Comparing methods with experiment: net moment

### Mn3GeN (I4/mcm)
| source | value | notes |
|---|---|---|
| r2SCAN | 0.65 μB/atom | calculated |
| expt. | 0.158 μB | saturation moment per atom, T4 tetragonal, approximate, extrapolated to 0 K and infinite field |

### low-temperature phase MnBi (P63/mmc)
| source | value | notes |
|---|---|---|
| r2SCAN | 1.975 μB/atom | calculated |
| rSCAN | 1.974 μB/atom | calculated |
| optB88-vdW | 1.712 μB/atom | calculated |
| PBEsol | 1.683 μB/atom | calculated |
| r²SCAN+rVV10 | 1.95 μB/atom | calculated |
| expt. | 1.92 μB | saturation moment per atom, NiAs type, low-temperature phase |
| expt. | 1.98 μB | saturation moment per atom, NiAs type, annealed above 200 C |
| expt. | 1.9 μB | saturation moment per atom, NiAs type |

### PrMn2Ge2 (I4/mmm)
| source | value | notes |
|---|---|---|
| MS-PBEl | 1.252 μB/atom | calculated |
| BLYP+U | 1.209 μB/atom | calculated |
| PBEsol+U | 1.188 μB/atom | calculated |
| HSE06 | 1.944 μB/atom | calculated |
| r2SCAN | 2.059 μB/atom | calculated |
| mBEEF | 1.752 μB/atom | calculated |
| MS1 | 1.318 μB/atom | calculated |
| expt. | 1.18 μB | saturation moment per atom, single crystal, 0 K, magnetization |
| expt. | 0.78 μB | saturation moment per atom, ThCr2Si2 type, powder, 4.2 K, at 20 kOe, Faraday method |

### epsilon-Fe3N
| source | value | notes |
|---|---|---|
| HSE06 | 2.417 μB/atom | calculated |
| optB88-vdW | 1.402 μB/atom | calculated |
| PBEsol | 1.446 μB/atom | calculated |
| PBEsol+SOC | 1.533 μB/atom | calculated |
| rMS-RPBEl | 1.661 μB/atom | calculated |
| r2SCAN | 1.802 μB/atom | calculated |
| PBE | 1.543 μB/atom | calculated |
| LDA | 1.484 μB/atom | calculated |
| expt. | 1.51 μB | saturation moment per atom, average per Fe atom |
| expt. | 1.49 μB | saturation moment per atom, ε, 298 K |

### Fe3Sn (P63/mmc)
| source | value | notes |
|---|---|---|
| PBE | 1.65 μB/atom | calculated |
| LDA | 1.554 μB/atom | calculated |
| r2SCAN | 1.89 μB/atom | calculated |
| PBEsol | 1.64 μB/atom | calculated |
| MS-PBEl | 1.771 μB/atom | calculated |
| PBEsol+SOC | 1.64 μB/atom | calculated |
| HSE06 | 2.096 μB/atom | calculated |
| WC | 1.635 μB/atom | calculated |
| expt. | 1.7 μB | saturation moment per atom, single crystal, 2 K, SQUID magnetometry |

### Fe3O4 (Fd-3m)
| source | value | notes |
|---|---|---|
| LDA | 0.857 μB/atom | calculated |
| expt. | 0.586 μB | saturation moment per atom, approximate |
| expt. | 0.583 μB | saturation moment per atom, spinel, natural magnetite |
| expt. | 0.581 μB | saturation moment per atom, magnetite |
| expt. | 0.6 μB | saturation moment per atom, spinel |

### TbNiAl2 (Cmcm)
| source | value | notes |
|---|---|---|
| r2SCAN | 1.563 μB/atom | calculated |
| PBEsol+U+SOC | 1.554 μB/atom | calculated |
| HSE06 | 1.584 μB/atom | calculated |
| PBEsol | 1.548 μB/atom | calculated |
| expt. | 1.75 μB | saturation moment per atom, MgCuAl2 type, polycrystal, 2 K, in 90 kOe field, magnetization |

### tetragonal Mn2Sb (P4/nmm)
| source | value | notes |
|---|---|---|
| r²SCANh | 0.297 μB/atom | calculated |
| r2SCAN | 0.29 μB/atom | calculated |
| LDA | 0 μB/atom | calculated |
| r²SCAN+D4 | 0.303 μB/atom | calculated |
| revPBE | 0.417 μB/atom | calculated |
| HSEsol | 0.297 μB/atom | calculated |
| PBEsol | 0 μB/atom | calculated |
| PBE0 | 0.31 μB/atom | calculated |
| expt. | 0.627 μB | saturation moment per atom, 0 K, absolute saturation |
| expt. | 0.624 μB | saturation moment per atom, Cu2Sb (C38) type, extrapolated to 0 K, magnetization |

### Cu3Au-type MnNi3
| source | value | notes |
|---|---|---|
| rSCAN | 1.376 μB/atom | calculated |
| HSE06 | 1.439 μB/atom | calculated |
| PBE | 1.194 μB/atom | calculated |
| HSE12s | 1.586 μB/atom | calculated |
| PBEsol | 1.135 μB/atom | calculated |
| r2SCAN | 1.388 μB/atom | calculated |
| LDA | 1.04 μB/atom | calculated |
| revTPSS | 1.232 μB/atom | calculated |
| expt. | 1.1 μB | saturation moment per atom, Cu3Au type, 0 K, ordered |
| expt. | 1.02 μB | saturation moment per atom, atomically ordered |
| expt. | 1.015 μB | saturation moment per atom, ordered, annealed 3 weeks at 470 C, extrapolated to infinite field and 0 K, specific magnetization |

### LuFe4B (P6/mmm)
| source | value | notes |
|---|---|---|
| r2SCAN | 1.398 μB/atom | calculated |
| PBE | 1.273 μB/atom | calculated |
| expt. | 0.87 μB | saturation moment per atom, CeCo4B type, 4.2 K |

### MnNb4S8 (P63/mmc)
| source | value | notes |
|---|---|---|
| r2SCAN | 0.287 μB/atom | calculated |
| expt. | 0.323 μB/atom | at 2 K, by magnetometry, on a single crystal |
| expt. | 0.3231 μB | saturation moment per atom, 2H-NbS2 intercalate with 2a x 2a Mn superstructure, single crystal, 2 K, SQUID-VSM magnetometry |

### Fe3Ga4 (C2/m)
| source | value | notes |
|---|---|---|
| r2SCAN | 0 μB/atom | calculated |
| expt. | 0.643 μB/atom | at a low temperature, from the saturation magnetisation, on a single crystal |

### dolomite-type MnSn(BO3)2
| source | value | notes |
|---|---|---|
| r²SCAN+U | 0 μB/atom | calculated |
| PBE | 0 μB/atom | calculated |
| PBE+U | 0 μB/atom | calculated |
| HSE06 | 0 μB/atom | calculated |
| r2SCAN | 0 μB/atom | calculated |
| expt. | 0.502 μB | saturation moment per atom, powder, in a saturating field, 1.8 K, saturation magnetization in fields up to 14 T |

### Mn3InN (Pm-3m)
| source | value | notes |
|---|---|---|
| revPBE | 0.66 μB/atom | calculated |
| PBE | 0.699 μB/atom | calculated |
| AM05 | 0.656 μB/atom | calculated |
| SCAN | 1.937 μB/atom | calculated |
| PBEsol | 0.636 μB/atom | calculated |
| HSE06 | 1.915 μB/atom | calculated |
| expt. | 0.618 μB | saturation moment per atom, perovskite, ferromagnetic, per Mn atom |

### Fe2O3 (R-3c)
| source | value | notes |
|---|---|---|
| r2SCAN | 1.241 μB/atom | calculated |
| PBE | 0.399 μB/atom | calculated |
| revPBE | 0.4 μB/atom | calculated |
| PBEsol | 0.4 μB/atom | calculated |
| AM05 | 0.401 μB/atom | calculated |
| HSE06 | 0.4 μB/atom | calculated |
| PBE+U | 2 μB/atom | calculated |
| LDA | 0.4 μB/atom | calculated |
| expt. | 0.002 μB | saturation moment per atom, α (hematite), in a saturating field, along perpendicular to [111], weak ferromagnetic moment of canted antiferromagnet |

### L21 Mn2VAl
| source | value | notes |
|---|---|---|
| PBE | 0.5 μB/atom | calculated |
| HSE06 | 1.22 μB/atom | calculated |
| PBEsol | 0.495 μB/atom | calculated |
| PBE0 | 1.195 μB/atom | calculated |
| r2SCAN | 1.048 μB/atom | calculated |
| LDA | 0.466 μB/atom | calculated |
| optB88-vdW | 0.497 μB/atom | calculated |
| revPBE | 0.5 μB/atom | calculated |
| expt. | 0.5 μB | saturation moment per atom, L2_1 Heusler |
| expt. | 0.455 μB | saturation moment per atom, L2_1 |
| expt. | 0.475 μB | saturation moment per atom, 4.2 K, magnetisation |